First-principles data

lithium zinc arsenide (LiZnAs) [P63mc] (gap: HSE06, wavelength: 1550, thickness: 500) was studied in r2SCAN with independent particles and HSE06's gap, at 1550 nm, where its n at 1550 nm (for ħω < direct Eg) equals 3.38 and its Δn at 1550 nm (for hν < direct Eg) equals 0.145. NaTbSiO4 [Pnma] was studied in r²SCAN, where its ΔEf equals -3.22 eV per atom. Measurements on Li2MgGeO4 (Pmn21) find a band gap of 5.47 eV (orthorhombic Pmn2_1, powder, 300 K, diffuse reflectance spectroscopy). lithium magnesium germanate (Li2MgGeO4) [Pmn21] was studied in HSE06, where its calculated Eg equals 5.81 eV. La2AsO4(N3) [P-1] was studied in r2SCAN+rVV10, where its calculated Eg^dir equals 4.14 eV. MnNiAl2 [P4/mmm] was studied in r²SCAN, where its density equals 5.48 g/cm³, its decomposition energy ΔEd (compound minus competing phases) equals 9 meV per atom, its cohesion energy equals 4.26 eV per atom and its density of states at the Fermi level equals 0.46 per eV per atom. CsBiF4 [Cmc21] was studied in HSE06 with spin-orbit coupling, where its HSE06 valence-band-edge Rashba constant equals 0.11 eV Å, its overall uniaxial spin fraction at the conduction band minimum in HSE06 equals 100 %, its Eg^dir − Eg (HSE06+SOC) equals 0.01 eV, its HSE06 overall share of valence-band-edge spins along a single axis equals 100 % and its ΔE_valley (VBM, HSE06) equals 0.000 meV. chrome carbide (Cr3C2) [Cmcm] (wavelength: 633, thickness: 10) was studied in PBEsol, where its C* equals 5, its solar absorptance of a flat surface equals 35 %, its daylight transmission through a film of thickness 10 nm equals 20 % and its bandwidth of hyperbolic dispersion equals 0.00 eV. Within HSE06+D3, CdSbS2Br [C2/m] is found to have a calculated Eg of 2.35 eV. Within rev-vdW-DF2, IrI4F2 [C2/m] (spin-unpolarized) is found to have a density of 6.59 g/cm³ and a density of states at the Fermi level of 0.517 per eV per atom. Sc2Mo3Si3 [I4/m] was studied in r2SCAN+rVV10, where its net spin moment equals 0.00 μ_B/atom. Within r²SCAN, Sc3OsC4 [Immm] is found to have a minimum ħω_p over polarizations of 1.94 eV, a solar absorptance of a flat surface of 54 %, a LSPR quality factor −ε′/ε″ (λ = 633 nm) of 0.00, an optical reflectivity at a wavelength of 633 nm of 46 % and a daylight transmission through a film of thickness 10 nm of 31 %. NaTiIr2 [Fm-3m] was studied in r²SCAN, where its net spin moment equals 0.00 μ_B/atom. Within r²SCAN, RbNa5B6O12 [C2] is found to have a density of 2.67 g/cm³, a decomposition energy ΔEd (compound minus competing phases) of 28 meV per atom and a cohesion energy of 5.63 eV per atom. CaBi2 [Cmcm] was studied in r²SCAN, where its ΔEf equals -0.62 eV per atom. Cs2SrBr4 [I4/mmm] was studied in r2SCAN+rVV10, where its ΔEf equals -2.19 eV per atom. NaSrP [P-62m] was studied in r2SCAN+rVV10, where its static dielectric constant κ equals 15.3. Within vdW-DF-cx, Ge5Te4I2 [Cm] is found to have a polar well depth of 2.1 meV per atom and a polarisation switching energy barrier Eb of 2.1 meV per atom. In experiments on HfNCl (R-3m), the band gap is 3.5 eV (β, indirect, approximate). hafnium nitride chloride (HfNCl) [R-3m] was studied in r2SCAN+rVV10, where its calculated Eg equals 2.48 eV. CrVO4-type InPO4 [Cmcm] was studied in r²SCAN, where its net spin moment equals 0.00 μ_B/atom. Within r²SCAN, Sr3LuAlO6 [R-3c] is found to have a net spin moment of 0.00 μ_B/atom. Within PBEsol, IrAlSi [F-43m] (wavelength: 633, thickness: 10) is found to have a minimum ħω_p over polarizations of 7.35 eV, an Ep,mid/Ep,max of the three principal plasma energies of 1, an optical reflectivity at a wavelength of 633 nm of 68 %, a LSPR quality factor −ε′/ε″ (λ = 633 nm) of 1.33, a lightness L* of 73 and a redness (a*) of 21. NbNi2Si2 [I4/mmm] was studied in PBE, where its ΔEf equals -0.59 eV per atom. ordered Ga0.5Al0.5Cl2 [Pnna] was studied in r2SCAN+D4, where its density equals 2.48 g/cm³ and its decomposition energy ΔEd (compound minus competing phases) equals 18 meV per atom. rutile GeO2 [P42/mnm] was studied in r²SCAN, where its largest principal effective mass of holes equals 1.88 m_0, its splitting between the top two valence bands at the VBM equals 0.82 eV, its minimum energy separation to the next conduction band for states near the CBM equals 4.07 eV, its minimum VB1–VB2 splitting over states near the VBM equals 0.72 eV, its energy separation between the CBM and the opposite-spin conduction band edge equals 0.00 eV and its splitting between the spin-up and spin-down valence band maxima equals 0.00 eV. Within PBEsol, YPd5P [P4/mmm] is found to have a net spin moment of 0.00 μ_B/atom. Within r²SCAN, LiBiSb2 [P-3m1] is found to have a V/N of 26.8 A^3/atom. Within r²SCAN, Lu2PbC [P63/mmc] is found to have a V/N of 21.0 A^3/atom. Within r²SCAN, PaO2(IO3) [Pna21] is found to have a V/N of 16.8 A^3/atom. thallium aluminum molybdate (TlAlMo2O8) [P-3m1] was studied in r2SCAN+rVV10, where its density equals 4.76 g/cm³ and its cohesion energy equals 5.66 eV per atom. ScAuGe [F-43m] was studied in r²SCAN, where its density equals 8.64 g/cm³, its decomposition energy ΔEd (compound minus competing phases) equals 12 meV per atom and its cohesion energy equals 4.54 eV per atom. Ca4Yb [P63/mmc] was studied in r2SCAN+rVV10, where its net spin moment equals 0.07 μ_B/atom. SrIr3Al2 [P6/mmm] was studied in r²SCAN, where its calculated Eg equals 0.00 eV.